## chalcopyrite-type zinc tin diphosphide, +2% biaxial strain in the (001) plane
PBEsol results
minimum optical phonon frequency ω_min at the Γ point (imaginary modes negative): 81.62 cm-1
mean κ_lat (T = 300 K): 34.47 W/(m·K)
lattice thermal conductivity κ⊥ (normal to c) at 300 K: 33.97 W/(m·K)
lattice thermal conductivity in the c direction at 300 K: 35.47 W/(m·K)
isotropic average of the lattice thermal conductivity tensor at 300 K in the absence of isotopic disorder: 39.10 W/(m·K)
lab value: unstrained ZnSnP2 (I-42d): thermal conductivity 4.2 W/(m K) (polycrystal, 300 K, flash thermal diffusivity)

## Y2OH4 (R-3m)
WC results
directional harmonic mean hole mass ⟨1/mh*⟩⁻¹: 0.096 m₀